Calculated properties

PbAl₄ in No. 166 was studied in LDA (VWN), where its density of states within about 0.2 eV of the Fermi energy equals 0.438 states/eV per atom.

Within r2SCAN, Co₃Pd₃In₂Sn₂ in No. 25 is found to have a magnetic moment of 0.42 μ_B/atom.

SbB₃N₄ in No. 44 was studied in PBE+D3(BJ), where its V/N equals 13.1 A^3/atom.

Within PBE, RhCu in No. 187 is found to have an electronic DOS g(EF) of 1.744 states/eV per atom, an average band velocity magnitude at EF of 2.312 10⁵ m/s and a maximum atom-resolved spin moment of 0.000 μB.

HfTa2NbC4 in Cm was studied in PBEsol, where its calculated bandgap energy equals 0.00 eV.

TaW₆ in No. 12 (-3.6% (001) biaxial strain) was studied in r2SCAN, where its maximum first-shell bond length around tungsten equals 2.783 Å and its out-of-plane strain normal to (001) equals 3.218 %.

Co₂NiSi₆ in No. 71 (uniaxial strain ∥ [001]: +1.5%, transverse dimensions constant) was studied in PBEsol, where its density of states within about 0.2 eV of the Fermi energy equals 0.239 states/eV per atom, its E_strain equals 2.723 meV/atom and its uniaxial stress (+ tensile, − compressive) equals 4.655 GPa.

SnGeSSe in Pm (+1% biaxial strain in the (001) plane) was studied in PBEsol, where its calculated bandgap energy equals 0.78 eV.

lacunar spinel V₄GaS₈ in No. 216 ([001] axis strained uniaxially by +1.2%) was studied in PBE, where its V/N equals 17.8 A^3/atom. Experimentally, unstrained V4GaS8 (F-43m) has a volume of 17.34 Å³/atom (diffraction).

MgGeO₂ in No. 99 (1.5 GPa) was studied in rev-vdW-DF2, where its volumetric strain equals -7.420 %.

Within revPBE+D3(BJ), InAlSe₃ in No. 194 is found to have a formation energy of -0.53 eV atom⁻¹.

InBPSb in Pmm2 was studied in PBE, where its density of states within about 0.2 eV of the Fermi energy equals 0.472 states/eV per atom and its average band velocity magnitude at EF equals 6.394 10⁵ m/s.

Within r2SCAN, lithium hexafluorovanadate(III) (Li₃VF₆) in No. 14 is found to have a maximum atom-resolved spin moment of 1.860 μB.

AlB₃N₄ in No. 115 was studied in r2SCAN, where its a-axis lattice constant equals 2.671 Å, its c-axis lattice parameter equals 7.766 Å, its D_calc equals 3.461 g/cc, its average nearest-neighbour interatomic distance equals 1.626 Å, its smallest first-neighbour distance of aluminum equals 1.813 Å and its maximum first-shell bond length around aluminum equals 1.813 Å.

In2GaSb3 in P3m1 was studied in PBEsol, where its elastic constant C44 equals 20.41 GPa.

Within HSE06, K₂LiVS₄ in No. 70 (+2% (001) biaxial strain) is found to have a calculated direct band gap of 2.658 eV.

RuCo3GeSi3 in R3 (-0.75% biaxial strain in the (0001) plane) was studied in PBEsol (remark: doubtful), where its out-of-plane strain normal to (0001) equals 0.633 %.

Mg₂SnSiN₄ in No. 82 (+1.5% (100) biaxial strain) was studied in PBEsol, where its calculated direct band gap equals 2.256 eV.

TiTaSi₄ in No. 12 (+0.5% (001) biaxial strain) was studied in PBE, where its density of states within about 0.4 eV of the Fermi energy equals 0.410 states/eV per atom.

Within CHGNet 0.3.0 (machine-learned potential), Hf₃NbO₈ in No. 38 (+1.5% (001) biaxial strain) is found to have a V/N of 11.5 A^3/atom.

Within PBE, CuNi₄GaSe₈ in No. 216 (remark: doubtful: it includes the strain energy of another functional's geometry) is found to have a formation energy of -0.19 eV atom⁻¹.

Within r2SCAN, an atomically thin sheet of MgSn₂O₃ is found to have a calculated bandgap energy of 2.50 eV.

CaPtGa in No. 62 (uniaxial strain ∥ [100]: +2%, transverse dimensions constant) was studied in PBEsol, where its density of states within about 0.4 eV of the Fermi energy equals 0.542 states/eV per atom, its E_strain equals 2.960 meV/atom and its uniaxial stress (+ tensile, − compressive) equals 2.236 GPa.

Ba₃ZrTi₂O₉ in No. 35 ((100) biaxial strain, ε∥ = +1.6%, ε⊥ = 0) was studied in PBEsol, where its average nearest-neighbour interatomic distance equals 2.124 Å, its smallest first-neighbour distance of barium equals 2.818 Å and its maximum first-shell bond length around barium equals 3.032 Å.

SmNi9Ga2 in R-3m was studied in PBE, where its a-axis lattice constant equals 4.863 Å and its c-axis lattice parameter equals 22.96 Å.

Within PET-OMat-S (machine-learned potential), zinc silicon phosphide (ZnSiP₂) in No. 160 is found to have a V/N of 19.6 A^3/atom.

Within PBEsol, MoMg in No. 221 (remark: without LO-TO splitting) is found to have a top zone-centre optical mode of 313 cm-1.

NaLaSn₂O₆ in No. 121 (-1% (110) biaxial strain) was studied in PBEsol, where its V/N equals 12.7 A^3/atom.

Within PBE, Ba₂ZrNbO₆ in No. 123 ([001] axis strained uniaxially by -4.5%) is found to have a V/N of 14.2 A^3/atom.

cubic tetranickel nitride (-0.5% (110) biaxial strain) was studied in PBEsol, where its density of states within about 0.2 eV of the Fermi energy equals 1.525 states/eV per atom, its spin polarisation near the Fermi level equals -45.94 %, its maximum atom-resolved spin moment equals 0.657 μB, its E_strain equals 0.625 meV/atom and its average in-plane stress (tensile positive) equals -1.505 GPa.

Within LDA, TlSe-type In₀.₅Ga₀.₅Te is found to have a formation energy of -0.26 eV atom⁻¹.

Within PBEsol, AsGaY2N4 in Pm is found to have a D_calc of 5.195 g/cc, an average nearest-neighbour interatomic distance of 1.999 Å, an a-axis lattice constant of 4.960 Å, a b-axis length of 3.549 Å, a c-axis lattice parameter of 6.873 Å and a cell angle beta (conventional cell) of 90.08 deg.